First-principles data

HSE06@PBE gives a sheet of 2H-MoTe2 (P63/mmc) (2 layers) a computed direct gap Eg,dir of 1.597 eV. Experimentally, bulk MoTe2 (P63/mmc) has a smallest direct gap of 1.03 eV (room-temperature photoluminescence).
HSE06+D3(BJ) predicts that high-temperature LaBO3 has a computed direct gap Eg,dir of 6.537 eV.